Simulation summary

r2SCAN+D4 gives ZnN4H8Cl2 in C2/m an electric field gradient Vzz at the Cl site of 5.13 10²¹ V/m², a Cl quadrupolar asymmetry parameter ηQ of 0.19, a ³⁵Cl nuclear quadrupole resonance frequency of 5.10 MHz and a magnitude of the quadrupole coupling constant (QCC) of ³⁵Cl of 10.13 MHz.
DFT-HSE06 gives KTaN2 in #129 a calculated bandgap energy of 1.07 eV. In the lab, KTaN2 (Pbca) shows a band gap of 2.5 eV (powder, diffuse reflectance).
r2SCAN+rVV10 predicts that Cs2S3O6 in C2/c has a theoretical density of 3.57 g/cm³, an energy above the lowest-energy combination of other phases of 30 meV per atom and an E_coh of 4.19 eV/atom.
DFT-HSE06 predicts that Rb2AgPdCl5 in #123 has a calculated smallest direct gap of 2.59 eV, a theoretical density of 3.48 g/cm³ and an energy above the lowest-energy combination of other phases of 26 meV per atom.
DFT-PBE gives Ca2BeSi3N6 in #1 a calculated bandgap energy of 3.23 eV.
DFT-r2SCAN predicts that TcH2 in Fm-3m has a theoretical density of 8.24 g/cm³, an E_coh of 3.48 eV/atom and a total DOS at the Fermi energy of 0.443 per eV per atom.
the Bethe-Salpeter equation (on r2SCAN's bands) predicts that RbAuO2 in #63 has a S1 exciton binding energy (BSE) of 2.157 eV, an E(first non-dark singlet) − E(S1) of 760 meV and a singlet–triplet exchange splitting of the lowest exciton of 447.0 meV.
DFT-PBEsol gives Tc3Pt4B2 in R-3m a theoretical density of 15.87 g/cm³ and a total DOS at the Fermi energy of 1.03 per eV per atom.
DFT-HSE06 predicts that silver diphosphide in #14 has an E_form of -0.07 eV/atom. Measurements on it find a formation enthalpy of -10.7 kcal/mol (298 K).
Boltzmann equation in PET-MAD, on a structure that the potential relaxed and DFT didn't predicts that K2ZnO2 in Ibam (temperature: 300) has a wave-like tunneling fraction of κL at 300 K from the Boltzmann transport equation with a machine learning potential of 27 %, a 4ph share of the total scattering rate of heat-carrying phonons at 300 K (phonon BTE with an ML potential) of 18 % and a thermal-conductivity-weighted median phonon mean free path at 300 K from the BTE with a machine-learning interatomic potential of 1.8 nm.
DD-r2SCANH with spin-orbit coupling predicts that La3AgSiS7 in #173 has a calculated bandgap energy of 3.11 eV.
r2SCAN+rVV10 gives InI2F in #87 a calculated bandgap energy of 2.31 eV.
DFT-r2SCAN predicts that KS2Cl7 in P-1 has a theoretical density of 2.06 g/cm³, an energy above the lowest-energy combination of other phases of 45 meV per atom and an E_coh of 2.20 eV/atom.
DFT-r2SCAN predicts that NZP-type rubidium zirconium phosphate has a net magnetization of 0.00 μB/atom.
an optimally tuned hybrid (PBE-based, with a spin-orbit correction) gives BaCd2P2 in #164 an offset of the lowest direct gap above the band gap, calculated with the optimally tuned hybrid of 0.00 eV.
r2SCAN+rVV10 predicts that KCrMoS4 in #6 has an E_form of -1.01 eV/atom.
DFT-r2SCAN gives Li3Sn in #225 an electrical resistivity due to phonon scattering at 300 K in the direction of highest conductivity, calculated with r²SCAN of 14.37 μΩ·cm, a ρ_max/ρ_min over crystal directions in r2SCAN of 1, a r2SCAN electron-phonon resistivity at 77 K in the Ziman approximation of 2.25 μΩ·cm, a temperature coefficient of the phonon-limited resistivity at 300 K in r2SCAN of 0.379 % per K, a Drude momentum relaxation time at T = 300 K calculated with r²SCAN of 9.9 fs and a r2SCAN plasma frequency of 5.87 eV.
r2SCAN+D4 predicts that CICl3 in #160 has an atomic volume of 31.9 Å^3/atom.
rev-vdW-DF2 gives YPI in #12 an atomic volume of 31.3 Å^3/atom.
DFT-r2SCAN predicts that rock-salt lanthanum phosphide (temperature: 300, doping: 20) has a calculated CBM − VBM energy difference with spin-orbit interaction (negative for overlap) of 0.05 eV.
DFT-r2SCAN gives Au4Zn3Al5 in #215 a net magnetization of 0.00 μB/atom.
evGW0 from PBE gives Na2PtS2 in #12 a minimum direct band gap (evGW0) of 3.18 eV.
G0W0 with spin-orbit coupling gives Cs2AgI in Fm-3m a calculated bandgap energy of 3.52 eV.
DFT-r2SCAN predicts that Sc4N3S in C2/m has a calculated bandgap energy of 0.00 eV.
r2SCAN+rVV10 gives KAgAl2Cl8 in #82 an atomic volume of 24.8 Å^3/atom.
DFT-r2SCAN predicts that sodium orthovanadate in #161 has an ε∞ of 2.82, a min. optical phonon freq. of 41 cm⁻¹, a highest phonon frequency at Γ with the non-analytical term correction of 901 cm⁻¹ and a Pekar factor 1/ε∞ − 1/ε_0 of 0.226.
r2SCAN, averaged at 300 K gives CaZnAsI in #164 an average effective mass of holes of 0.73 m₀.
DFT-r2SCAN gives NiSiSe in #29 a theoretical density of 5.97 g/cm³, an energy above the lowest-energy combination of other phases of 202 meV per atom and an E_coh of 4.27 eV/atom.
DFT-PBEsol predicts that LiNiSn in #166 (wavelength: 633, thickness: 10) has a lowest plasma energy ħω_p over all polarisations of 2.52 eV, an optical reflectance for 633 nm light of 63 %, a −ε′/ε″ (633 nm) of 0.57, a lightness index L* of 81, a red–green coordinate a* of 0.00 and a yellowness (b*) of 9.
DFT-r2SCAN gives GeB2O5 in #33 a net magnetization of 0.00 μB/atom.
PBEsol, quasi-harmonic to first order gives CsCl-type HoHg a mean linear CTE (300–1000 K, PBEsol) of 12.8 ppm/K, an average linear thermal expansion coefficient at 300 K (PBEsol) of 12.8 ppm/K and an average Grüneisen parameter at 300 K (PBEsol) of 1.68.
DFT-r2SCAN gives niobium oxyphosphate in #129 an atomic volume of 12.1 Å^3/atom. Measurements on NbO(PO4) (P4/n) find a volume of 11.97 Å³/atom (298 K, diffraction).